Calculated properties

When Al2GaAsSb2 [#8] is calculated with HSE06, the computed largest gap near EF is 1.413 eV and the computed energy gap between occupied and unoccupied states is 1.413 eV.

We ran DD-RSH-CAM on a neutral B interstitial in SrZnB2O5 [C2] (27-atom cell) (remark: doubtful) and found that its computed largest gap near EF is 3.547 eV.

When Sb_Te in ScRbTe2 [#166] (1/14 substitution) is calculated with HSE06, the computed largest gap near EF is 1.335 eV and the computed energy gap between occupied and unoccupied states is 0.000 eV.

We ran HSE06 on neutral Hf_Ti in hafnium titanate (HfTiO4) [#30] (24-atom simulation cell) and found that its computed largest gap near EF is 5.122 eV and its computed energy gap between occupied and unoccupied states is 5.122 eV. Experiment gives HfTiO4 (orthorhombic, Pbcn) an optical gap of 3.42 eV (nanostructure, nanocrystalline sputtered film, allowed indirect transition, optical transmission).

When FeBaS2O8 [#147] is calculated with revPBE0 (remark: doubtful), the computed largest gap near EF is 4.812 eV.

When Al_Se in Cs2SeF2Cl4 [#139] (1/4 substitution) is calculated with r2SCAN+D3(BJ)-ATM, the computed largest gap near EF is 2.727 eV and the computed energy gap between occupied and unoccupied states is 0.000 eV.

When neutral F_i in IrCs3F6 [#12] (30-atom simulation cell) is calculated with HSE06, the computed largest gap near EF is 2.490 eV, the computed energy gap between occupied and unoccupied states is 0.642 eV and the M_tot per cell is 1 Bohr magnetons.

We ran DD-r2SCANH on neutral Na_Li in SrLi2Na2P2 [#166] (49-atom simulation cell) and found that its computed largest gap near EF is 2.277 eV and its computed energy gap between occupied and unoccupied states is 2.277 eV.

We ran HSE06 on H_O in 3R delafossite CuYO2 (1/14 substitution) and found that its computed largest gap near EF is 3.401 eV and its computed energy gap between occupied and unoccupied states is 0.000 eV. When undoped CuYO2 (phase not stated) is measured, the optical gap is 3.5 eV.

When Ag4TeO4S [P213] is calculated with DD-r2SCANH, the computed largest gap near EF is 2.243 eV and the computed energy gap between occupied and unoccupied states is 2.243 eV.

When C_Si in reidite (zirconium(IV) silicate) (1/4 substitution) is calculated with HSE06, the computed largest gap near EF is 5.486 eV and the computed energy gap between occupied and unoccupied states is 5.486 eV. As measured, undoped ZrSiO4 (amorphous) has a band gap of 6.0 eV.

We ran HSE06 on Ge_P in LiHAlPO5 [#2] (1/4 substitution) and found that its computed largest gap near EF is 5.214 eV, its computed energy gap between occupied and unoccupied states is 1.921 eV, its M_tot per cell is 1 Bohr magnetons and its max. atomic spin moment ms is 0.766 Bohr magnetons.

We ran r2SCAN+D3(BJ)-ATM on As_Se in HgCdMg2Se4 [#121] (1/16 substitution) and found that its computed largest gap near EF is 1.238 eV and its computed energy gap between occupied and unoccupied states is 0.000 eV.

We ran SOGGA on chalcopyrite copper aluminum selenide and found that its computed largest gap near EF is 0.975 eV and its computed energy gap between occupied and unoccupied states is 0.975 eV. Experiment gives CuAlSe2 (I-42d) a band gap of 2.67 eV (direct).

When Be substituting for Al (site 2 of 2) in Ga2Al2As3Sb [P3m1] (1 in 8) is calculated with HSE06, the computed largest gap near EF is 0.803 eV and the computed energy gap between occupied and unoccupied states is 0.000 eV.

When Te_Se (site 2 of 3) in SrPSe3 [#14] (1/24 substitution) is calculated with RS-DDH, the computed largest gap near EF is 3.496 eV and the computed energy gap between occupied and unoccupied states is 3.496 eV.

When neutral V_Sn (site 2 of 3) in Sn3Pb3SSe5 [#156] (36-atom simulation cell) is calculated with HSE06, the computed largest gap near EF is 0.374 eV.

We ran HSE06 on S_N in Lu2C3N6 [#155] (1/24 substitution) and found that its computed largest gap near EF is 2.213 eV, its computed energy gap between occupied and unoccupied states is 2.213 eV, its M_tot per cell is 1 Bohr magnetons and its max. atomic spin moment ms is 0.167 Bohr magnetons.

We ran evGW0@r2SCAN on Sn_Ca in rock salt calcia [#225] (1/16 substitution) and found that its computed largest gap near EF is 3.958 eV and its computed energy gap between occupied and unoccupied states is 3.958 eV. Experiment gives undoped CaO (Fm-3m) an optical gap of 6.9 eV (at an unstated temperature).

When In_Hg (4-fold site) in Hg2TeBr3 [#14] (x_In = 12.5%) is calculated with LDA, the computed largest gap near EF is 1.151 eV and the computed energy gap between occupied and unoccupied states is 0.000 eV. In experiments on undoped Hg2TeBr3 (P21/c), the band gap is 2.03 eV (optical absorption edge).

We ran HISS on neutral Pb_In in a sheet of PbIn2F4 (28-atom simulation cell) (remark: doubtful) and found that its computed largest gap near EF is 2.241 eV and its M_tot per cell is 1 Bohr magnetons.

When neutral V_Al (6-fold site) in Al3InMg2O8 [#12] (28-atom simulation cell) is calculated with HSE06, the computed largest gap near EF is 3.486 eV, the computed energy gap between occupied and unoccupied states is 0.676 eV, the M_tot per cell is 3 Bohr magnetons and the max. atomic spin moment ms is 0.656 Bohr magnetons.

When Se substituting for Ta in wolframite-type ScTaO4 [P2/c] (1 in 4) is calculated with r2SCAN, the computed largest gap near EF is 2.464 eV and the computed energy gap between occupied and unoccupied states is 0.508 eV.

We ran HSE06 on La_Sr in CoSr2B2O6 [#12] (1/6 substitution) (remark: not the ground state; doubtful) and found that its computed largest gap near EF is 1.822 eV. When undoped CoSr2B2O6 (C2/m) is measured, the band gap is 3.5 eV (powder, UV-vis diffuse reflectance).